Computed values

Q: What does r2SCAN meta-GGA give for trigonal Na2LiCoH6 (P-3m1)?
A: The C33 is 73.79 GPa, the C44 is 6.91 GPa, the VRH Poisson's ratio is 0.210, the longitudinal acoustic velocity (polycrystalline average) is 4.879 km/s, the polycrystalline transverse sound velocity is 2.955 km/s and the Debye temperature derived from elastic moduli is 444.9 K.

Q: What does DFT-LDA give for rhombohedral Ba2CoB2O6 (R-3m) ((0001) plane strained biaxially by +2.4%) (remark: doubtful: the average over energy may be far from the value at the Fermi level itself, and can even change the other way)?
A: The electronic density of states near the Fermi level (within about 0.4 eV) is 0.347 states/eV per atom.

Q: What does r2SCAN meta-GGA give for tetragonal GdBi2O4Cl (P4/mmm) ((001) plane strained biaxially by -3%) (remark: without LO-TO splitting)?
A: The highest Γ-point phonon frequency is 569 cm-1.

Task: estimate the HSE06 hybrid DFT result for trigonal W2Ru (P-3m1).
Answer: ΔHf 0.2 eV/atom

Task: estimate the r2SCAN meta-GGA result for CsCl-type PbTe.
Answer: cell length a 3.988 angstrom, crystallographic density Dx 8.767 g/cm³, ⟨dNN⟩ 3.454 angstrom, shortest Te nearest-neighbour distance 3.454 angstrom and longest center-to-vertex distance in the Te coordination polyhedron 3.454 angstrom
As measured, PbTe (Fm-3m) has a density of 8.16 g/cm³ (given as specific gravity).

Q: What does HSE06 hybrid DFT give for CoAg (R-3m) (+1.6% biaxial strain in the (0001) plane) (remark: doubtful: the cells may be in different spin or electronic states, so their differences needn't come from the stated change)?
A: The electronic density of states near the Fermi level (within about 0.2 eV) is 0.278 states/eV per atom, the spin polarisation near the Fermi level is -19.56 % and the highest spin moment of any atom is 1.945 Bohr magnetons.

Q: What does DFT (PBEsol) give for double perovskite Ba2CaWO6 (Fm-3m)?
A: The volume is 15 Å3/atom.
Experimentally, Ba2CaWO6 (I4/m) has a volume of 14.81 Å³/atom (diffraction).

Task: estimate the PET-OMat-S (machine-learned potential) result for orthorhombic Ba2ZnSbBi (Cmc2_1).
Answer: B0 29 GPa

Task: estimate the SOGGA result for tetragonal YHfPt2 (P4/mmm).
Answer: B0 146 GPa

Task: estimate the r2SCAN meta-GGA result for Ba2BiAsO6 (Fm-3m).
Answer: directional harmonic mean hole mass ⟨1/mh*⟩⁻¹ 0.721 m_e, Voigt–Reuss–Hill shear modulus 71.41 GPa, modulus of elasticity (Hill average) 183.6 GPa, VRH Poisson's ratio 0.285 and longitudinal acoustic velocity (polycrystalline average) 5.631 km/s

Task: estimate the SevenNet-l3i5 (machine-learned potential) result for ScTa2Ga4 (I4/mmm) (+0.75% biaxial strain in the (001) plane).
Answer: total energy per atom referenced to zero strain 1.049 meV per atom and average in-plane stress (σxx + σyy)/2 (tensile > 0) 1.253 GPa

Task: estimate the vdW-DF-cx result for AlB2-type CrB2 (P6/mmm).
Answer: electronic density of states near the Fermi level (within about 0.2 eV) 0.858 states/eV per atom, mean carrier speed at the Fermi energy 2.663 10⁵ m/s, spin polarisation near the Fermi level 57.79 % and highest spin moment of any atom 0.626 Bohr magnetons
Measurements on it find an ordered moment of 0.5 μB (hexagonal C32 (AlB2-type), single crystal, for Cr, neutron scattering).

Q: What does HSE06 hybrid DFT give for orthorhombic Ni4In (Imma) (remark: doubtful)?
A: The volume is 13 Å3/atom.

Q: What does EV93 give for Mg2SnSiN4 (I-42m) (at 3 GPa)?
A: The conduction-band effective mass is 0.26 m_e.

Q: What does r2SCAN meta-GGA give for monoclinic MnFe4Pt3 (Pm) ((001) plane strained biaxially by +2%) (remark: doubtful: the cells may differ in a second way, such as a distortion that only some of them made, so their differences needn't come from the stated change)?
A: The net magnetization is 0.0 μ_B/atom.

Task: estimate the PET-OMAD-S (machine-learned potential) result for CuPN2 (I-42d).
Answer: volume 9 Å3/atom

Task: estimate the DFT (PBEsol) result for Zr2WC2 (P4/mbm).
Answer: electronic density of states near the Fermi level (within about 0.2 eV) 0.242 states/eV per atom

Q: What does r2SCAN meta-GGA give for orthorhombic Ni5Cu7 (Cmmm) (remark: doubtful)?
A: The B0 is 186 GPa.

Q: What does r2SCAN meta-GGA give for tetragonal Pt5LiAg2 (I4/mmm) (+3% (001) biaxial strain, out-of-plane dimension fixed)?
A: The ⟨dNN⟩ is 2.757 angstrom, the shortest Ag nearest-neighbour distance is 2.849 angstrom and the longest center-to-vertex distance in the Ag coordination polyhedron is 2.951 angstrom.

Q: What does r2SCAN meta-GGA give for monoclinic La2Zn3Cd5 (C2)?
A: The first-shell ⟨d⟩ at the Cd site is 2.784 angstrom.

Task: estimate the LC-ωPBE result for triclinic HfPtS4 (P1).
Answer: computed energy gap 6.5 eV

Task: estimate the r²SCAN+D3(BJ) result for SnPt4Te10 (C2/m) (at 3 GPa).
Answer: electronic density of states near the Fermi level (within about 0.4 eV) 0.350 states/eV per atom

Task: estimate the PET-OMat-S (machine-learned potential) result for tetragonal K2LiScBr6 (I4/m) ((001) plane strained biaxially by +1.5%).
Answer: volume 31 Å3/atom

Task: estimate the r2SCAN meta-GGA result for rhombohedral SnGe3 (R3m) (0.5 GPa).
Answer: cell length a 4.168 angstrom, c lattice constant 40.87 angstrom, crystallographic density Dx 5.454 g/cm³, ⟨dNN⟩ 2.514 angstrom, shortest Sn nearest-neighbour distance 2.588 angstrom and longest center-to-vertex distance in the Sn coordination polyhedron 2.647 angstrom